1. Ni2Cu3 (C2/m), -1% uniaxial strain along [100]: LDA calculated band gap 0.00 eV
2. cubic TiCaO3 (Pm-3m), on the lattice of SrTiO3: PBE shear modulus (Hill average) 93.49 GPa, Young's modulus (Hill average) 230.5 GPa, elastic constant C11 270.9 GPa, elastic constant C12 80.42 GPa, elastic constant C44 92.35 GPa; vs lab value: unstrained TiCaO3 (Pnma): shear modulus 106 GPa (ultrasonic interferometry)
3. CdHgS2 (P3m1), +2% uniaxial strain along [11-20]: PET-OMat-S (machine-learned potential) volume 26.7 Å³ per atom
4. orthorhombic TiSi2O6 (C222), +2% biaxial strain in the (001) plane, other dimensions held: PBE energy relative to the unstrained cell 8.334 meV/atom, mean in-plane stress, positive in tension 4.384 GPa
5. rhombohedral ScLaB2O6 (R-3), +1.5% uniaxial strain along [11-20]: LDA (remark: doubtful) electron effective mass 2.83 electron masses
6. trigonal InScN2 (P-3m1): PBEsol volume 11.8 Å³ per atom
7. orthorhombic SnSiO4 (Cmmm), +0.75% biaxial strain in the (010) plane: PBE0@PBE calculated band gap 4.56 eV
8. trigonal Ga3B3N4P2 (P3m1): rev-vdW-DF2 lattice constant a 2.821 Å, lattice constant c 20.80 Å, density 4.163 g/cm³, mean distance to the nearest neighbour 1.880 Å
9. rhombohedral Zn5STe4 (R3m): r2SCAN hole mass (harmonic mean over directions) 0.256 m_e
10. 3C-SiC (F-43m): PBEsol energy relative to the R3m structure 0.18 meV/atom
11. VSe2, 2D sheet: r2SCAN (remark: doubtful) magnetic moment 0.31 μB per atom
12. monoclinic ZnMgCl4 (C2/m): PBE+D3(BJ) calculated band gap 4.39 eV